Computed values

Formula & Symmetry & Case & Functional & Remark & Result & experiment \\
\hline
YbSi & Cmcm & -0.8% uniaxial strain along [100] & WC & - & mean Fermi speed 0.733 10⁵ m/s & - \\
Li2VF6 & P42/mnm & - & PBE+U & - & unit cell dimension a 4.667 Å; lattice constant c 9.115 Å & a = 4.6, c = 8.966 Å (powder X-ray diffraction) \\
monoclinic ordered PbS$_{0.375}$Se$_{0.625}$ & Pm & +0.8% biaxial strain in the (001) plane & rev-vdW-DF2 & - & mean atomic volume 28.7 Å^3/atom & - \\
orthorhombic Ru$_3$NiSi$_8$ & Cmmm & - & PET-OMat-S (machine-learned potential) & - & incompressibility 162 GPa & - \\
cubic diamond (C) & - & - & r2SCAN meta-GGA & - & direction-averaged hole mass m$_h$ (harmonic mean) 0.318 m₀ & hole mass 0.75 m_e (diamond, Hall effective mass) \\
trigonal ordered In$_{0.5}$Ga$_{0.25}$Al$_{0.25}$Sb & P3m1 & - & DFT (PBEsol) & without LO-TO splitting & highest optical phonon frequency at Γ 306 cm⁻¹ & - \\
monoclinic ordered Sn$_{0.5}$Ge$_{0.5}$Se$_{0.25}$Te$_{0.75}$ & Cm & -0.8% uniaxial strain along [001] & HSE06@PBE & doubtful: the k-points may have missed a band edge, or a crossing of bands & calculated band gap 0.71 eV & - \\
RbYCdN2 & P-4m2 & - & TPSS & doubtful: it includes the strain energy of another functional's geometry & formation energy -0.33 eV atom⁻¹ & - \\